Computed values

With HSEsol, we obtain for wolframite-type magnesium molybdate a volume of 10.6 A^3/atom. As measured, MgMoO4 (C2/m) has a volume of 13.23 Å³/atom (293 K, diffraction).

Calculations on Co₂FeGa (Fm-3m) with PBE0 yield a volume of 11.8 A^3/atom. Experimentally, Co2FeGa (Fm-3m) has a volume of 11.80 Å³/atom (diffraction).

Calculations on rutile-type nickel difluoride with DFT-HSE06 yield a theoretical smallest valence-to-conduction band separation at the same k-point of 5.97 eV. Experimentally, NiF2 (P42/mnm) has a band gap of 9.0 eV.

Calculations on LiV3O8 (P21/m) with DFT (LDA) (remark: the highest of several in any direction) yield an ωLO(Γ) of 1055 1/cm.